Calculated properties

We ran PBE on Sb2SSeTe (R3m) (under biaxial strain of -1.5% in the (0001) plane) and found that its calculated smallest direct gap is 0.358 eV.
We ran PBEsol on Ga5AlN6 (P3m1) (under biaxial strain of +1.2% in the (0001) plane) and found that its calculated smallest direct gap is 2.067 eV.
We ran r2SCAN on InAl2Sb3 (P3m1) and found that its calculated smallest direct gap is 1.209 eV.
We ran PBE on BaTe3 (barium tritelluride) (P-42_1m) ([100] axis strained uniaxially by +2.4%) and found that its calculated smallest direct gap is 0.783 eV.
We ran HSE06@PBE on Ba2ZrPbO6 (P4/mmm) (under biaxial strain of +2.4% in the (001) plane) and found that its calculated smallest direct gap is 2.190 eV.
When SnPtS4 (P3m1) is calculated with HSE06@PBE, the calculated smallest direct gap is 1.963 eV.
When BaPbSn2O6 (P4/mmm) ([100] axis strained uniaxially by +1%) is calculated with PBE, the calculated smallest direct gap is 1.841 eV.
When Zn3S2Se (P3m1) (under 1.5 GPa) is calculated with GW (G₀W₀@PBE), the calculated smallest direct gap is 2.507 eV.
We ran LDA on θ-alumina (C2/m) and found that its calculated smallest direct gap is 4.646 eV. When Al2O3 (α (corundum), R-3c) is measured, the band gap is 9.0 eV (approximate value).
We ran HSE06@PBE on Ba3GeS4 (Pm-3m) (remark: doubtful: the k-mesh, or the interpolation on it, may be too coarse) and found that its calculated smallest direct gap is 1.936 eV.
We ran HSE06 on Ag3NbO4 (C2/c) and found that its calculated smallest direct gap is 2.689 eV.
When Pd3Nb2Se8 (Pbam) is calculated with PBE0, the calculated smallest direct gap is 1.838 eV.
We ran r²SCAN+D3(BJ) on In2Al5PAs6 (Cm) (+1.8% [100]/[010] shear strain) and found that its calculated smallest direct gap is 1.703 eV.
We ran RPBE on an atomically thin sheet of GeSe (germanium selenide) (+1.5% in-plane biaxial strain) (remark: doubtful: it relaxed to a cell whose proportions differ from the given one's by over 8%) and found that its calculated smallest direct gap is 1.619 eV.
We ran WC on Ca2TiSnO6 (P4/mmm) (under 4 GPa) and found that its calculated smallest direct gap is 3.184 eV.
We ran PBEsol0 on In3Ga3PAs5 (Pmm2) ([001] axis strained uniaxially by +0.75%) and found that its calculated smallest direct gap is 1.481 eV.
When ideal beta-cristobalite GeO2 (Fd-3m) (+1% biaxial strain in the (110) plane) is calculated with PBEsol, the calculated smallest direct gap is 2.226 eV. Experimentally, unstrained GeO2 (rutile, P42/mnm) has a band gap of 4.68 eV (10 K, optical absorption).
When ZrTiO4 (P-4m2) is calculated with r²SCAN+rVV10, the calculated smallest direct gap is 2.832 eV. When ZrTiO4 (alloy, Pbcn) is measured, the band gap is 3.65 eV (diffuse reflectance at room temperature).
We ran PBEsol on Al5InAs3P3 (P1) ([100] axis strained uniaxially by +3.6%) and found that its calculated smallest direct gap is 1.550 eV.
We ran HSE06@PBE on GeSi5N8 (R-3m) (under biaxial strain of -0.75% in the (0001) plane) and found that its calculated smallest direct gap is 3.844 eV.
We ran LDA on AlBN2 (Cm) (under biaxial strain of +1.6% in the (100) plane) and found that its calculated smallest direct gap is 3.132 eV.
When SnGeSi2O8 (Pm) is calculated with HSE06@PBE, the calculated smallest direct gap is 4.234 eV.
We ran PBEsol on MgGeN2 (magnesium germanium nitride) (R3m) and found that its calculated smallest direct gap is 0.202 eV. Experiment gives MgGeN2 (Pna21) a band gap of 4.28 eV (film, optical transmittance).
We ran HSE06@PBE on Ge2Ga2O5 (P-3m1) and found that its calculated smallest direct gap is 1.717 eV.
When Ba2SrTi3O9 (Cmmm) is calculated with PBE, the calculated smallest direct gap is 1.944 eV.
We ran GW (G₀W₀@PBE) on alpha-cesium lead iodide (Pm-3m) and found that its calculated smallest direct gap is 2.250 eV.
We ran HSE06@PBE on GeSi2N4 (R3m) (under 7.5 GPa) and found that its calculated smallest direct gap is 4.171 eV.
When alpha-NaFeO2-type sodium indate is calculated with PBE+D3, the calculated smallest direct gap is 1.945 eV. When NaInO2 (R-3m) is measured, the optical gap is 3.85 eV (from a Tauc plot, at an unstated temperature, by diffuse reflectance, on a powder).
We ran PBE on MgHgSe2 (P3m1) and found that its calculated smallest direct gap is 0.390 eV.
We ran PBE on Na2Bi2S3Se (Imm2) (remark: doubtful: the k-points may have missed a band edge, or a crossing of bands) and found that its calculated smallest direct gap is 0.942 eV.
When an atomically thin sheet of Bi4Sb2Te9 (+1% in-plane biaxial strain) is calculated with HSE06, the calculated smallest direct gap is 1.436 eV.
When α-Ga2O3 (R-3c) (+1.2% uniaxial strain along [11-20]) is calculated with HSE06@PBE, the calculated smallest direct gap is 4.516 eV. As measured, unstrained Ga2O3 (α (corundum), R-3c) has a smallest direct gap of 5.3 eV.